DFT results

CoPd₄ (I4/mmm), UUD spin structure by PBEsol → total magnetic moment per atom 0.25 μ_B/atom
IrCo₃ (Imm2), -1.6% biaxial strain parallel to (001) by r2SCAN → total magnetic moment per atom 1.40 μ_B/atom
RuPtCuAl₃ (Pmm2) by SCAN+rVV10 → total magnetic moment per atom 0.28 μ_B/atom
Ba₃FeSn₂O₉ (P3̄m1) by LDA+U → total magnetic moment per atom 0.28 μ_B/atom
Fe₄Ir₂GaSn (P4̄m2), lattice parameters set to Fe₄Ir₂GaGe values by HSEsol → total magnetic moment per atom 1.52 μ_B/atom
MnSe₂ (P3̄m1), UUD spin structure by LDA → total magnetic moment per atom 0.30 μ_B/atom; vs measured: MnSe2 (P-3m1): saturation moment per atom 1.3 μB (monolayer, film, approximate, MBE-grown on GaSe-seeded GaAs)
MoTlF6 (Fm-3m) by r2SCAN → total magnetic moment per atom 0.12 μ_B/atom
bcc Fe by LDA → total magnetic moment per atom 2.01 μ_B/atom; vs measured: saturation moment per atom 2.22 μB (from saturation magnetisation)
MnPd2Pt9 (P4/mmm) by HSE06 (remark: doubtful) → total magnetic moment per atom 0.81 μ_B/atom
HfZr₃Co₄Pt₄In₄ (P4̄3m), FM configuration by WC → total magnetic moment per atom 0.33 μ_B/atom
CuFeS₂ (I4̄), uniaxial [001] strain of +1.5% by optB88-vdW → total magnetic moment per atom 0.00 μ_B/atom
VO₂ (Pbcn) by r2SCAN → total magnetic moment per atom 0.33 μ_B/atom
MnRh₂Ga₄ (P4/mmm) by r2SCAN+SOC → total magnetic moment per atom 0.00 μ_B/atom
CaCoF₆ (R3̄m) by TASK → total magnetic moment per atom 0.62 μ_B/atom
TiAl3-type VPt₃, -2.4% biaxial strain parallel to (001) by r2SCAN → total magnetic moment per atom 0.25 μ_B/atom; vs measured: unstrained VPt3 (I4/mmm): saturation moment per atom 0.025 μB (4.2 K, high-field magnetization to 150 kOe)
CrGaF6 (P-3) by HSE06 → total magnetic moment per atom 0.38 μ_B/atom
Fe₂Ir₄Au₃ (C2/m) by HSE06 → total magnetic moment per atom 1.13 μ_B/atom
Co₈Fe₄AlSi₃ (Pm3̄m), +1.5% biaxial strain parallel to (001) by PBEsol → total magnetic moment per atom 1.31 μ_B/atom
Ta₄FeCu₃ (P4/mmm), lattice parameters set to Zr₄FeCu₃ values by PBEsol → total magnetic moment per atom 0.14 μ_B/atom
CeZnCd (P6̄2m) by PBEsol+SOC (remark: doubtful) → total magnetic moment per atom 0.16 μ_B/atom
VPt₂S₂Se₄ (P3m1), ferromagnetically ordered by r2SCAN+D3(BJ) → total magnetic moment per atom 0.13 μ_B/atom
Mn6CAs2 (P-31m), at 10 GPa by HSE06 (remark: doubtful) → total magnetic moment per atom 2.49 μ_B/atom
Sr₃MnO (Pm3̄m) by PBEsol → total magnetic moment per atom 0.83 μ_B/atom
MgFeCl₆ (R3̄) by r2SCAN → total magnetic moment per atom 0.50 μ_B/atom